{"formula": "Mg3Cu2In", "sg": "P4/mmm", "xc": "PET-MAD-S 1.6 (machine-learned potential)", "remark": "without LO-TO splitting", "highest-frequency Γ mode without LO–TO splitting [1/cm]": 281}
{"formula": "Zr4N2TeSe", "sg": "P-6m2", "xc": "PBEsol", "remark": "without LO-TO splitting", "highest-frequency Γ mode without LO–TO splitting [1/cm]": 509}
{"formula": "K2YBiS4", "sg": "P2/m", "case": "uniaxial strain ε = +0.75% along [100]", "xc": "PBEsol", "remark": "without LO-TO splitting", "highest-frequency Γ mode without LO–TO splitting [1/cm]": 262}
{"formula": "Hf2TiSe3Te3", "sg": "P3m1", "xc": "rVV10", "remark": "without LO-TO splitting", "highest-frequency Γ mode without LO–TO splitting [1/cm]": 246}
{"formula": "InSb (indium(III) antimonide)", "case": "at p = 1 GPa", "xc": "PBEsol", "remark": "without LO-TO splitting", "highest-frequency Γ mode without LO–TO splitting [1/cm]": 178, "experimental value": "InSb (zincblende, F-43m) at ambient pressure: highest zone-centre phonon 179.6 cm⁻¹ (300 K, polarized micro-Raman)"}
{"formula": "Al3BN3P", "sg": "P3m1", "xc": "PET-OMat-S (machine-learned potential)", "remark": "without LO-TO splitting", "highest-frequency Γ mode without LO–TO splitting [1/cm]": 909}
{"formula": "ZnIn2Se4 (zinc indium selenide)", "sg": "P-42m", "xc": "PBEsol", "remark": "without LO-TO splitting", "highest-frequency Γ mode without LO–TO splitting [1/cm]": 211}
{"formula": "Cu2ScAlSe4", "sg": "I-42m", "xc": "r²SCAN", "remark": "without LO-TO splitting", "highest-frequency Γ mode without LO–TO splitting [1/cm]": 352}
{"formula": "WPtHg", "sg": "P4/nmm", "case": "on the lattice of WPtAg", "xc": "MACE-MPA-0 (machine-learned potential)", "remark": "without LO-TO splitting", "highest-frequency Γ mode without LO–TO splitting [1/cm]": 193}
{"formula": "Ag2ZnPbS4", "sg": "I-4", "xc": "PET-OMat-S (machine-learned potential)", "remark": "without LO-TO splitting", "highest-frequency Γ mode without LO–TO splitting [1/cm]": 276}
{"formula": "W2HfSi2C5", "sg": "P3m1", "xc": "PBEsol", "remark": "without LO-TO splitting", "highest-frequency Γ mode without LO–TO splitting [1/cm]": 827}
{"formula": "CaVZnF6", "sg": "P312", "xc": "AM05", "remark": "without LO-TO splitting", "highest-frequency Γ mode without LO–TO splitting [1/cm]": 442}